DFT results

WNb2Mo3Co7 (R3m) by PBEsol => N(E) within ~0.4 eV of EF 1.182 states/eV per atom, spin polarization near EF -5.67 %, max. atomic spin moment ms 0.930 Bohr magnetons
rhombohedral Al5Ir (R-3c) by BLYP => N(E) within ~0.4 eV of EF 0.412 states/eV per atom
monoclinic Al3Cu3MoNb (Pm), shear strain of +3% between the [100] and [010] directions by PBE => N(E) within ~0.4 eV of EF 0.556 states/eV per atom, strain energy per atom 4.558 meV/atom, shear stress component 3.348 GPa
rhombohedral Ti3Hf4N7 (R-3m), +4.5% strain along the [0001] axis, no transverse cell relaxation by r²SCAN => N(E) within ~0.4 eV of EF 0.369 states/eV per atom, applied uniaxial stress (σ > 0 for tension) 19.45 GPa
orthorhombic MoZrNb2O8 (Pmm2), +3% strain along the [010] axis, no transverse cell relaxation by PBEsol => N(E) within ~0.4 eV of EF 0.804 states/eV per atom, applied uniaxial stress (σ > 0 for tension) 11.33 GPa
orthorhombic WNbS3Te (Pmm2) by vdW-DF-cx => N(E) within ~0.4 eV of EF 0.457 states/eV per atom
cubic Be4TeSe7 (F-43m) by PBE (remark: doubtful) => N(E) within ~0.4 eV of EF 0.571 states/eV per atom
orthorhombic Ag4Pt4CoFe3 (Pmm2) by PBEsol => N(E) within ~0.4 eV of EF 0.901 states/eV per atom, spin polarization near EF -65.11 %, max. atomic spin moment ms 3.316 Bohr magnetons
NaCuVO4 (Cmcm) by PBEsol (remark: doubtful) => N(E) within ~0.4 eV of EF 0.299 states/eV per atom
Ag4Cu5Sn2Sb (Cm), -3% biaxial strain in the (001) plane by PBEsol => N(E) within ~0.4 eV of EF 0.294 states/eV per atom, strain energy per atom 11.26 meV/atom, average in-plane stress (tensile positive) -3.588 GPa
PtSe2 (Pa-3), at 3 GPa by PBE => N(E) within ~0.4 eV of EF 0.608 states/eV per atom
Ge3Si5C5Sn3 (R3m), +1.5% biaxial strain in the (0001) plane by PBEsol => N(E) within ~0.4 eV of EF 0.107 states/eV per atom
trigonal Mo3Zr3C2N4 (P3m1) by r²SCAN => N(E) within ~0.4 eV of EF 0.438 states/eV per atom
LuMo6S8 (R-3), +2.4% biaxial strain in the (0001) plane, other dimensions held by LDA (remark: doubtful) => N(E) within ~0.4 eV of EF 0.284 states/eV per atom
monoclinic Al8C3Si3 (Cm) by PBE => N(E) within ~0.4 eV of EF 0.190 states/eV per atom
monoclinic Mo4Se3Te5 (Pm), at a pressure of 4 GPa by rev-vdW-DF2 (remark: doubtful: the average over energy may be far from the value at the Fermi level itself, and can even change the other way) => N(E) within ~0.4 eV of EF 0.347 states/eV per atom
hexagonal Co6HfGe3Si3 (P-6m2) by PBEsol => N(E) within ~0.4 eV of EF 0.672 states/eV per atom
YRu3AlSi (P63/mmc) by r²SCAN => N(E) within ~0.4 eV of EF 0.905 states/eV per atom
trigonal MoNbS4 (P-3m1), +1.6% biaxial strain in (0001), no Poisson relaxation by r²SCAN+rVV10 (remark: doubtful: the average over energy may be far from the value at the Fermi level itself, and can even change the other way) => N(E) within ~0.4 eV of EF 0.347 states/eV per atom
Pb2Si6C5Ge3 (P3m1) by rev-vdW-DF2 => N(E) within ~0.4 eV of EF 0.263 states/eV per atom
hexagonal Al3Mn6ZrAs3 (P-6m2) by LDA => N(E) within ~0.4 eV of EF 0.802 states/eV per atom, spin polarization near EF 20.76 %, max. atomic spin moment ms 1.753 Bohr magnetons
BaCoSO (Cmcm), spins alternating (100) planes by PBEsol => N(E) within ~0.4 eV of EF 0.698 states/eV per atom, max. atomic spin moment ms 2.131 Bohr magnetons, relative energy (reference: run with ferromagnetic initial moments) 5.12 meV per Co atom [experiment: BaCoSO (Cmcm): ordered moment = 2.75 μB (for Co, at 3.5 K, by neutron diffraction, on a powder)]
monoclinic WNb3O8 (C2/m), +1.5% strain along the [010] axis, no transverse cell relaxation by PBE (remark: doubtful: the average over energy may be far from the value at the Fermi level itself, and can even change the other way) => N(E) within ~0.4 eV of EF 0.486 states/eV per atom
antiperovskite GaFe3N, ferromagnetic order by PBE (remark: doubtful: the average over energy may be far from the value at the Fermi level itself, and can even change the other way) => N(E) within ~0.4 eV of EF 0.870 states/eV per atom